DFT results

Crystal  Space group  Method  Remark  Result  lab value
monoclinic K₃SmAs₂S₈  C2/c  optB88-vdW  -  a-axis lattice constant 10.394 angstrom; lattice constant b 18.688 angstrom; cell length c 8.765 angstrom; unit-cell angle β 116.30 degrees  -
PtTe  R-3m  r2SCAN+D4  -  a-axis lattice constant 3.968 angstrom; cell length c 20.269 angstrom  a = 3.963, c = 19.98 Å (diffraction)
triclinic K₂Au₂SnS₄  P1̄  SCAN  -  a-axis lattice constant 7.311 angstrom; lattice constant b 8.205 angstrom; cell length c 9.224 angstrom; interaxial angle alpha 71.87 degrees; unit-cell angle β 82.65 degrees; γ 69.02 degrees  -
orthorhombic K₂PdSe₁₀  Pbam  BLYP  it relaxed far from the starting structure  a-axis lattice constant 10.323 angstrom; lattice constant b 17.399 angstrom; cell length c 11.806 angstrom  -
KB3O5  P21/c  revPBE  -  a-axis lattice constant 9.803 angstrom; lattice constant b 6.786 angstrom; cell length c 21.568 angstrom; unit-cell angle β 93.73 degrees  -
triclinic K₂B₄O₇  P1̄  GGA-PBE  -  a-axis lattice constant 6.561 angstrom; lattice constant b 9.808 angstrom; cell length c 10.531 angstrom; interaxial angle alpha 89.21 degrees; unit-cell angle β 77.40 degrees; γ 78.99 degrees  -
CePt2  Fd-3m  vdW-DF3-opt2  -  a-axis lattice constant 7.713 angstrom  a = 7.71 Å (Cu2Mg type (C15))
body-centered tetragonal NbO₂  I4₁/a  HSE  -  a-axis lattice constant 13.711 angstrom; cell length c 5.938 angstrom  a = 13.68, c = 5.97 Å (tetragonal)